First-principles data

Task: estimate the r²SCAN+rVV10 result for LiCrS$_{2}$ [#141].
Answer: magnetic moment 0.00 μ_B/atom

Q: What does hybrid DFT (HSE06) give for LiBe(SO$_{4}$)F [#20]?
A: The calculated direct band gap is 8.66 eV, the mass density is 2.30 g/cm³ and the decomposition energy ΔE$_{d}$ (compound minus competing phases) is 24 meV per atom.

Q: What does DFT (r2SCAN) give for CsLuMo$_{2}$O$_{8}$ [#164]?
A: The high-frequency dielectric constant ε$_{∞}$ (r2SCAN) is 2.74.

Task: estimate the r²SCANh result for YBiO2(TeO3) [Cm].
Answer: calculated band gap 2.98 eV

Q: What does r²SCAN+U give for BaCo$_{2}$(PO$_{4}$)$_{2}$·H$_{2}$O [#5]?
A: The calculated band gap is 3.79 eV.

Task: estimate the r²SCAN+rVV10 result for Tl2CdSiTe4 [I-42m].
Answer: mass density 6.99 g/cm³, decomposition energy ΔE$_{d}$ (compound minus competing phases) -28 meV per atom and cohesive energy (E$_{coh}$) 2.96 eV per atom
In the lab, it shows a density of 7.075 g/cm³ (tetragonal, X-ray density).

Task: estimate the DFT (r2SCAN) result for bismuth oxyfluoride [#186].
Answer: magnetic moment 0.00 μ_B/atom

Task: estimate the DFT (PBE) result for MgAu$_{2}$In [#225].
Answer: magnetic moment 0.00 μ_B/atom

Q: What does DFT (r2SCAN) give for Na$_{2}$TaWO$_{6}$ [#139]?
A: The bulk modulus B is 221 GPa.

Task: estimate the HSEsol result for RbPt$_{2}$S$_{2}$ [#187].
Answer: mean atomic volume 25.0 Å³ per atom

Q: What does DFT (r2SCAN) give for K$_{2}$Ni$_{3}$O$_{4}$ [#166]?
A: The mean atomic volume is 14.6 Å³ per atom.

Task: estimate the DFT (r2SCAN) result for ThTi$_{2}$N$_{4}$ [#33].
Answer: mean atomic volume 14.0 Å³ per atom

Q: What does hybrid DFT (HSE06) give for Hf$_{2}$GeO$_{2}$ [#164]?
A: The calculated band gap is 0.00 eV.

Q: What does DFT (r2SCAN) give for barium platinate [#194]?
A: The mass density is 8.76 g/cm³, the decomposition energy ΔE$_{d}$ (compound minus competing phases) is 84 meV per atom and the cohesive energy (E$_{coh}$) is 4.88 eV per atom.

Q: What does r²SCAN+D3 give for bromine [#225]?
A: The mean atomic volume is 25.3 Å³ per atom.
In the lab, Br (Cmce) shows a volume of 32.99 Å³/atom (170 K, diffraction).

Task: estimate the hybrid DFT (HSE06) result for marcasite-type RuP2 [Pnnm].
Answer: magnetic moment 0.00 μ_B/atom